tetragonal TiSrLi₂O₄ in I4̄2m by BEEF-vdW => formation enthalpy -2.80 eV per atom
tetragonal AgPN₂ in I4̄2d by r2SCAN+rVV10 => electron band mass 0.47 m0
tetragonal Rb₂TeCl₄I₂ in I4/m by hybrid DFT (HSE06) => calculated lowest direct bandgap 2.850 eV
tetragonal LaSc₄ in I4/m by DFT-PBEsol => ρ_calc 4.144 g/cm3, average nearest-neighbor distance 3.255 Å, unit-cell parameter a 7.364 Å, lattice parameter c 4.709 Å, mean bond length between the Sc site and its 10 nearest neighbours 3.295 Å
orthorhombic ScZn₃S₄ in Cmmm, cell parameters taken from Mg₃ScS₄ by DFT (r2SCAN) => DOS within ~0.2 eV of E_F 0.369 states/eV per atom
monoclinic W₂OF₈ in C2/m by vdW-DF-C09 (remark: doubtful: the cells may be in different spin or electronic states, so their differences needn't come from the stated change) => calculated E_gap 0.00 eV
tetragonal CuTa₂Zr₂ in I4/mmm by DFT-PBEsol (remark: without LO-TO splitting) => ω_max(Γ) 190 cm^-1
hexagonal GaInO₃, biaxially strained by +1.6% in the (112̄0) plane, cell otherwise fixed by DFT-PBEsol => calculated lowest direct bandgap 1.481 eV; vs experimental value: unstrained GaInO3 (β-Ga2O3 type, C2/m): band gap 3.3 eV (approximate)
WTa2Mo3 in Cmm2 by SevenNet-l3i5 (machine-learned potential) => K_0 244 GPa
tetragonal tin diselenide in I4̄2d by hybrid DFT (HSE06) => volume per atom 33.5 Å³/atom; vs experimental value: SnSe2 (P-3m1): volume 25.64 Å³/atom (diffraction)
HgZnSSe in R3m by Stillinger-Weber (force field) => K_0 68 GPa
tetragonal Al₃P₂As in I4̄m2, +0.5% (001) biaxial strain by Hartree-Fock => volume per atom 21.9 Å³/atom
chalcopyrite copper aluminum disulfide, biaxially strained by +3% in the (110) plane, cell otherwise fixed by HISS => calculated E_gap 3.60 eV; vs experimental value: unstrained CuAlS2 (chalcopyrite, I-42d): band gap 3.49 eV
trigonal Ga₄InBP₆ in P3m1 by PET-MAD-S 1.6+D3(BJ) (machine-learned potential) => K_0 87 GPa
Ca3Tl3SeS2Cl3 in Cm, +2% uniaxial strain along [100] by rVV10 => volume per atom 28.8 Å³/atom
tetragonal Cu₄Hg in I4/m by DFT-PBEsol => wavenumber of the lowest-lying optical phonon at the Brillouin zone centre (negative if imaginary) 107.7 cm^-1